At the hybrid DFT (HSE06) level, a gallium-on-germanium substitution (Ga_{Ge}) in LuCo₂Ge₂ in I4/mmm (1 in every 10 substituted) shows a density of states within about 0.4 eV of the Fermi level of 0.250 states/eV per atom.
According to DFT (r2SCAN), Fe₃Sn in P6₃/mmc has a density of states within about 0.4 eV of the Fermi level of 0.517 states/eV per atom, a spin polarisation near the Fermi level of -25.86 % and a largest spin moment on one atom of 2.599 μB. When it is measured, the ordered moment is 2.27 μB (single crystal, for Fe, 2 K, SQUID saturation magnetisation per Fe).
According to BEEF-vdW, Ca₂MgAu₃Al₄ in C222 has a density of states within about 0.4 eV of the Fermi level of 0.493 states/eV per atom.
At the hybrid DFT (HSE06) level, a neutral vacancy on the aluminum sublattice (V_{Al}) (next to 6 Al, 4 Pt and 4 Ru) in RuRhPt₂Al₄ in P4mm (supercell size: 32 atoms) shows a density of states within about 0.4 eV of the Fermi level of 0.228 states/eV per atom.
At the OFR2 level, an antimony-on-tantalum substitution (Sb_{Ta}) in TaNbSi₃C₅ in P3m1 (1 in every 4 substituted) shows a density of states within about 0.4 eV of the Fermi level of 0.310 states/eV per atom.
According to DFT (r2SCAN), In2Au2Sn in P-3m1 has a density of states within about 0.4 eV of the Fermi level of 0.411 states/eV per atom.
At the hybrid DFT (HSE06) level, Ta₂WSe₂Te₄ in P3m1 shows a density of states within about 0.4 eV of the Fermi level of 0.446 states/eV per atom.
According to AM05, A15 Cr₃Ge has a density of states within about 0.4 eV of the Fermi level of 0.749 states/eV per atom.
According to r2SCAN+D4, In₃Ga₃N₄As₂ in Cm has a density of states within about 0.4 eV of the Fermi level of 0.067 states/eV per atom.
At the DFT (r2SCAN) level, Ca₂La₂Ru in P4/mmm shows a density of states within about 0.4 eV of the Fermi level of 0.907 states/eV per atom.
At the hybrid DFT (HSE06) level, Ti₃SnH in Pm-3m shows a density of states within about 0.4 eV of the Fermi level of 0.682 states/eV per atom.
At the DFT (r2SCAN) level, La₃Ru₂Sn₇ in P2/m shows a density of states within about 0.4 eV of the Fermi level of 0.575 states/eV per atom.